Calculated properties

r2SCAN+U run on Co₃(P₂O₇)₂ [No. 14] finished: mean free path at which the normalized cumulative κph reaches 0.5 at room temperature in r²SCAN+U BTE calculations = 17.4 nm, four-phonon scattering fraction for heat-carrying modes at room temperature from the Boltzmann transport equation with r2SCAN+U = 7.9 %
an optimally tuned hybrid (PBE-based) run on BaSi6N8 [Imm2] finished: SR exact-exchange weight from optimal tuning = 26.3 %, Wannier spread Ω of the orbital used for tuning = 1.66 Å²
r2SCAN, from the optical spectrum run on YMg₁₂ [No. 139] finished: free-carrier plasma energy = 4.55 eV
DFT-r2SCAN run on PrPtAl [P-62m] finished: cell volume per atom = 21.3 Å³/atom
DFT-r2SCAN run on SrMo₂O₄(PO₄)₂ [No. 14] finished: theoretical density = 4.00 g/cm³, decomposition energy ΔEd (compound minus competing phases) = 6 meV atom⁻¹, cohesive energy = 5.61 eV/atom
DFT-r2SCAN run on MgBe₂As₂ [No. 164] finished: largest principal value of the r2SCAN BTE lattice thermal conductivity tensor at room temperature = 13.38 W/m-K
r2SCAN+rVV10 run on AgAuTe₄ [No. 13] finished: cell volume per atom = 28.4 Å³/atom; vs experimental value: volume 27.76 Å³/atom (diffraction)
DFT-r2SCAN run on cubic antiperovskite Mg₃AsN finished: bulk modulus = 95 GPa
DFT-r2SCAN run on La₄Bi₂O₉ [No. 1], (101) facet finished: surface formation energy = 0.50 J m-2
DFT-r2SCAN run on Nb₃Au₂ [No. 139], (110) facet finished: surface formation energy = 1.80 J m-2
DFT-r2SCAN run on ThCu₃ [No. 194] finished: magnetization M = 0.00 μB per atom
r2SCAN+rVV10 run on Ba₂VBr₆ [No. 14] finished: bulk modulus = 26 GPa